| Formula | Space group | System | Theory | Result | measured |
|---|---|---|---|---|---|
| orthorhombic GaAsSe(0 0 1) surface | Pnma, #62 | - | DFT-r2SCAN | specific surface energy 0.36 J/m² | - |
| orthorhombic Co2Cu3Sr2N3 | Pmmm, #47 | - | DFT-r2SCAN | E_form -0.24 eV/atom | - |
| tetragonal Au2GeP2 | I4_1md, #109 | - | DFT-r2SCAN | total magnetic moment per atom 0.00 Bohr magnetons per atom | - |
| triclinic PtY2P2S | P1, #1 | - | r2SCAN+rVV10 | E_form -1.51 eV/atom | - |
| orthorhombic LaF3 | Pnma, #62 | - | a fit to the RPA's screening (on r2SCAN's bands) | screening parameter μ 1.44 Å⁻¹ | - |
| tetragonal CrMoTaC | P4/nmm, #129 | - | DFT-r2SCAN | volume 13.1 Å3/atom | - |
| monoclinic Mo2Si2O7 | C2/m, #12 | - | r2SCAN+U | E_form -2.55 eV/atom | - |
| cubic Be6Cu20Si | Fm-3m, #225 | - | DFT-r2SCAN | E_form 0.00 eV/atom | - |
| orthorhombic Fe2PrSrO5F | Imm2, #44 | - | DFT-r2SCAN | E_form -2.72 eV/atom | - |
| half-Heusler CuMgSb | - | - | DFT-PBEsol | G 41 GPa; Young's modulus of elasticity 103 GPa | - |
| tetragonal ZnPd5Ni2 | I4/mmm, #139 | - | DFT-r2SCAN | largest atomic magnetic moment 1.05 Bohr magnetons; J_s 0.33 T; unsigned degree of spin polarisation at E_F 69 %; min(E_non-FM) − E_FM 15 meV per magnetic atom | - |
| Bi2CoSnO6 | P21/c | - | HSE06+D3 | largest atomic magnetic moment 2.58 Bohr magnetons; J_s 0.00 T; min(E_non-FM) − E_FM -11 meV per magnetic atom | - |
| rhombohedral Mn3Ge2Sb8 | R-3, #148 | - | DFT-r2SCAN | E_form -0.01 eV/atom | - |
| GaTiN | Cmcm | - | DFT-r2SCAN | volume 12.7 Å3/atom | - |
| monoclinic AlB8 | C2/m, #12 | - | DFT-r2SCAN | total magnetic moment per atom 0.00 Bohr magnetons per atom | - |
| orthorhombic V2SiO5 | Fddd, #70 | - | r2SCAN+U | theoretical density 3.88 g/cc; decomposition energy ΔE_d (compound minus competing phases) -11 meV atom⁻¹ | - |
| orthorhombic HgAu2As2 | Cmcm, #63 | - | r2SCAN+rVV10 | total magnetic moment per atom 0.00 Bohr magnetons per atom | - |
| triclinic CrBiBPTe6 | P1, #1 | - | r2SCAN+rVV10 | E_form -0.19 eV/atom | - |
| Co2MnGe | Fm-3m | (110) surface | DFT-r2SCAN | E_vac − E_F 4.63 eV | - |
| hexagonal Be3Ba2Cs3F13 | P6_3/m, #176 | - | DFT-HSE06 | calculated direct gap E_g^dir 7.75 eV | - |
| Bi2GeSe5 | C2/c | - | r2SCAN+rVV10 | total magnetic moment per atom 0.00 Bohr magnetons per atom | - |
| monoclinic Ru2OBr2Cl4(1 0 1) surface | C2/m, #12 | - | r2SCAN+rVV10 | specific surface energy 0.19 J/m² | - |
| tetragonal Ag4ZrAs3 | I4/mmm, #139 | - | r2SCAN+rVV10 | total magnetic moment per atom 0.00 Bohr magnetons per atom | - |
| Cs2SrCdI6 | P21/c | (010) surface | r2SCAN+rVV10 | ionisation energy 6.59 eV | - |
| orthorhombic Ca2Si | - | - | DFT-r2SCAN | volume 27.5 Å3/atom | - |
| monoclinic VBiO4 | C2, #5 | - | DFT-r2SCAN | calculated direct gap E_g^dir 3.26 eV | - |
| orthorhombic MgCN2 | Cmcm, #63 | - | r2SCAN+rVV10 | total magnetic moment per atom 0.00 Bohr magnetons per atom | - |
| orthorhombic V8La4Li6NaO24 | Pmm2, #25 | - | DFT-r2SCAN | G 98 GPa; Young's modulus of elasticity 247 GPa | - |
| monoclinic CuO | Cc, #9 | - | r2SCAN+U | G 46 GPa; Young's modulus of elasticity 125 GPa | CuO (C2/c): shear modulus = 47 GPa (polycrystal, measured elastic data extrapolated to full density), Young's modulus = 125 GPa (polycrystal, measured elastic data extrapolated to full density) |
| tetragonal Fe2ScSmSi2 | P4/nmm, #129 | - | DFT-r2SCAN | E_form -0.54 eV/atom | - |
| half-Heusler MgLiSb | - | - | DFT-HSE06 | calculated direct gap E_g^dir 2.51 eV | - |
| triclinic InNi2Sb3 | P1, #1 | - | r2SCAN+rVV10 | volume 22.8 Å3/atom | - |